With DFT-r2SCAN, we obtain for KSrNb2O6F (space group Imma) a density of 4.69 g cm⁻³, an energy relative to the most stable decomposition products of 18 meV per atom and a cohesive energy per atom of 6.14 eV/atom.
With DFT-r2SCAN, we obtain for Pd3P (palladium phosphide) (space group I-4) a volume per atom of 14.3 Å3/atom. Experimentally, Pd3P (Pnma) has a volume of 14.35 Å³/atom (diffraction).
With r²SCAN+rVV10, we obtain for CsMg4Sb2P (space group P4/mmm) a formation energy of -0.67 eV/atom.
Calculations on the (001) surface of CaBe2N2 (space group I4/mcm) with r²SCAN+rVV10 (remark: may be polar) yield a specific surface energy of 2.28 J/m2.
With DFT-r2SCAN, we obtain for (C5H5NBr)(BF4) (space group C2/c) a compression modulus of 13 GPa.
Calculations on HgBeTe2 (space group I-42d) with DFT-r2SCAN yield a r2SCAN high-frequency relative permittivity of 9.49.
With strained cells' levels (r²SCAN, without spin-orbit coupling), we obtain for YVNi2Sn2 intermetallic (space group R3m) a deformation potential constant for holes of 1.9 eV.
With DFT-HSE06, we obtain for Pb2OF2 (space group P42/nmc) a computed lowest direct bandgap of 4.09 eV and a computed SOC-corrected band gap of 3.71 eV.
With AMSET without the carriers' screening of phonons (r²SCAN's bands fitted to HSE06's, with spin-orbit coupling), we obtain for AgMg2InSe4 (space group Cm) a Fröhlich scattering fraction for electrons in the impurity-free crystal at 600 K of 96 %, an AMSET n-type PF_best/PF_worst at 600 K and the optimal doping for the best axis of 1.6, a (S²σ)_max along the best-performing axis (n-type, T = 600 K, AMSET) of 4.1 μW/(cm K²), an AMSET n-type conductivity at 600 K for n = 10¹⁹ cm⁻³ of 102 S/cm and an AMSET carrier mobility at an n-type doping level of 10¹⁹ cm⁻³ and T = 600 K of 64 cm²/(V s).
Calculations on CaCu3Mn2Ru2O12 (space group C2/m) with r²SCAN, from the optical spectrum yield a conduction-electron plasma energy of 1.63 eV.
With DFT-r2SCAN, we obtain for the (20-1) surface of La5Au2 (space group C2/c) a work function φ of 3.02 eV.
With the spin-polarised Bethe-Salpeter equation (on G0W0's levels from HSE06), we obtain for NiV2O6 (space group C2/c) a lowest d-d exciton energy (BSE) of 0.76 eV.
Calculations on a (01-15)-oriented surface of silicon monotelluride (SiTe) (space group R3m) with r²SCAN+rVV10 yield a specific surface energy of 0.39 J/m2.
With DFT-r2SCAN, we obtain for Zr6ZnBi2 intermetallic (space group P-62m) a compression modulus of 108 GPa.
With DFT-r2SCAN, we obtain for NaNb3O6 (sodium niobium oxide) (space group Immm) (temperature: 300) a four-phonon (4ph) share of scattering among the phonons responsible for heat transport at 300 K from the Peierls–Boltzmann equation in r2SCAN of 7.9 % and a κ-weighted median phonon MFP (r2SCAN, BTE, 300 K) of 47.2 nm.
Calculations on YSc2Te4 (space group C2/m) with r²SCAN+rVV10 yield a shear modulus of 26 GPa and a Young's modulus E of 67 GPa.
With r²SCAN+U, we obtain for BaW2O6 (barium tungsten oxide) (space group C2/m) (remark: without scattering by spins) a κph,a (300 K, r2SCAN+U BTE) of 4.00 W m⁻¹ K⁻¹, a b-axis κL at 300 K from the phonon BTE with r2SCAN+U of 4.37 W m⁻¹ K⁻¹, a phonon thermal conductivity in the c direction at 300 K from the BTE with r2SCAN+U force constants of 2.21 W m⁻¹ K⁻¹, a largest eigenvalue of κ_lat (r2SCAN+U, phonon BTE, T = 300 K) of 4.37 W m⁻¹ K⁻¹ and a r2SCAN+U BTE mean phonon thermal conductivity at 300 K neglecting phonon-isotope scattering of 3.55 W m⁻¹ K⁻¹.
Calculations on Ag2PbGeS4 (space group Ama2) with DFT-HSE06 yield a computed lowest direct bandgap of 2.34 eV and a computed SOC-corrected band gap of 1.85 eV. Experimentally, it has a band gap of 1.68 eV (orthorhombic) and a band gap of 1.82 eV (absorption onset).
With r²SCAN0, we obtain for CaHgO2 (space group R-3m) a formation energy of -1.89 eV/atom.
Calculations on Li4Cr5Ti3O16 (lithium chromium titanium oxide) (space group P2/m) with r²SCAN+U (remark: the magnetic order is undecided) yield a net spin moment of 0.07 Bohr magnetons per atom.
Calculations on Ba3CaSi8 (barium calcium silicide) (space group R32) with Meep, on r²SCAN with the gap of HSE06 yield a wire-grid polarizer extinction ratio at 193 nm of 12.6 dB and a 193 nm transmittance as a wire-grid polarizer of 29 %.
With DFT-r2SCAN, we obtain for a (11-1)-oriented surface of Ba3LaO4 (barium lanthanum oxide) (space group C2/m) a specific surface energy of 0.44 J/m2.
With fully quasi-harmonic phonons in HSE06 (with r²SCAN's k-mesh correction), we obtain for ZnAl2GeN4 (space group Pmn21) a HSE06 fully quasi-harmonic mean linear CTE at 300 K of 3.7 10⁻⁶/K.
Calculations on Ba4O3 (barium oxide) (space group Pm-3m) with optB86b-vdW yield a computed band-gap energy of 0.00 eV.